VCo2Pb (I4/mmm, no. 139), on the lattice of VCo2Ge / HSE06 hybrid DFT / total magnetic moment per atom 0.8 μ_B/atom
Cs4TlAs3 (Pmm2) / HSE06 hybrid DFT / theoretical energy band gap 0.0 eV
BaSrRhH5 (Imm2, no. 44) / DFT (PBEsol) / theoretical energy band gap 0.5 eV
cubic pyrochlore Ca2Ta2O7, -2% biaxial strain in the (001) plane / r2SCAN meta-GGA / mean atomic volume 13 Å³/atom; vs lab value: unstrained Ca2Ta2O7 (Fd-3m): volume 12.67 Å³/atom (diffraction)